CaAl$_2$Si$_2$ (space group P-3m1), biaxially strained by +2% in the (0001) plane
functional: SevenNet-0 (machine-learned potential)
volume per atom: 22 A^3/atom
experimental value: unstrained CaAl2Si2 (P-3m1): volume = 21.11 Å³/atom (diffraction)